Ga3Al2N5 (space group I-4m2) | PET-OMAD-S (machine-learned potential) | cell volume per atom 11.0 Å³ per atom
Sc5LaO9 (space group Cm), uniaxially strained by -0.8% along [010] | PBEsol | cell volume per atom 11.8 Å³ per atom
AlMn (space group P4/mmm), under 10 GPa | BEEF-vdW | cell volume per atom 12.1 Å³ per atom
LiSe3S5 (space group P1) | rVV10 | cell volume per atom 23.1 Å³ per atom
NbCsO3 (space group R3m) | r²SCAN | cell volume per atom 15.4 Å³ per atom; vs experiment: NbCsO3 (P21/c): volume 18.67 Å³/atom (diffraction)
Ta3NbCN3 (space group P3m1) | PBEsol | cell volume per atom 10.8 Å³ per atom
CuBaAs (space group P63/mmc) | LDA | cell volume per atom 23.6 Å³ per atom
MgHf3As4 (space group Pm-3m) | WC | cell volume per atom 19.6 Å³ per atom
SbS2 (space group C2/m) | BEEF-vdW | cell volume per atom 26.1 Å³ per atom
Ga3RuMg2 (space group R-3m), -1% biaxial strain parallel to (0001) | r²SCAN | cell volume per atom 16.1 Å³ per atom
Zn3Zr2TiN6 (space group C2/m) | HSEsol+SOC | cell volume per atom 10.6 Å³ per atom
PdS2Cl6 (space group P-1), under 4 GPa | rVV10 | cell volume per atom 21.6 Å³ per atom